DFT results

1. MnFeAu4Pd3 (P-1), P-1 configuration, 100% heteroatomic pairs: HSE06 (remark: doubtful: it includes the strain energy of another functional's geometry) total-energy difference E − E(ordered Cm) -0.385 meV per atom
2. TiWAl6 (C2/m): r2SCAN mean W-site bond distance (CN = 12) 2.784 Å
3. Y4AsP2Sb (Cmmm): r²SCAN-L calculated E_g 0.0 eV
4. MgCd3S2Se2 (R3m), +3% biaxial (0001) strain at constant perpendicular cell length: HSE06 calculated E_g 1.0 eV
5. YPd4Cu2Si (R-3m), -1.5% isotropic strain within the (0001) plane: r2SCAN average DOS within approximately ±0.2 eV of the Fermi level 0.435 states/eV per atom, average in-plane stress (tensile positive) -3.273 GPa
6. ZrMnZn3Hg (R3m), under uniaxial strain of +2.4% in the [0001] direction: HSE06 magnetization M 0.4 μB/atom
7. MnFeGe (Pmmn): PBEsol bulk elastic modulus 162 GPa
8. NiAs-type ZrTe (P63/mmc): MS2 (remark: doubtful: it includes the strain energy of another functional's geometry) formation energy -1.0 eV/atom
9. RuCuCo (Pmm2): LDA (VWN) average DOS within approximately ±0.2 eV of the Fermi level 1.270 states/eV per atom, near-E_F spin polarization -41.22 %, largest on-site spin moment 1.539 Bohr magnetons
10. ZnInPS (R3m): PBEsol bulk elastic modulus 69 GPa
11. CsBrF2 (P63/mmc): WC cell volume per atom 31 A^3/atom
12. C6H10INO2 (P-1), pressurized to 2 GPa: r²SCAN+rVV10 cell volume per atom 9 A^3/atom [lab value: C6H10INO2 (P-1) at ambient pressure: volume = 10.57 Å³/atom (293 K, diffraction)]
13. La4Au3Zn (Pmm2): HSE06 calculated E_g 0.0 eV
14. Cu2HgSiSeTe3 (Cm), +3% isotropic strain within the (100) plane: r2SCAN unit-cell parameter a 8.544 Å, unit-cell edge length b 8.844 Å, c 7.377 Å, mass per unit volume 6.123 g/cm³, ⟨d_NN⟩ 2.527 Å, d_min(Hg–first shell) 2.837 Å
15. CuAgSi4As6 (Cm): SevenNet-0 (machine-learned potential) cell volume per atom 22 A^3/atom
16. YNiCuZn (R3m), +2% uniaxial strain along [11-20]: SOGGA11 average DOS within approximately ±0.2 eV of the Fermi level 0.614 states/eV per atom, avg. Fermi velocity v_F 4.887 10⁵ m/s, elastic strain energy 1.891 meV per atom, uniaxial stress σ (positive in tension) 1.902 GPa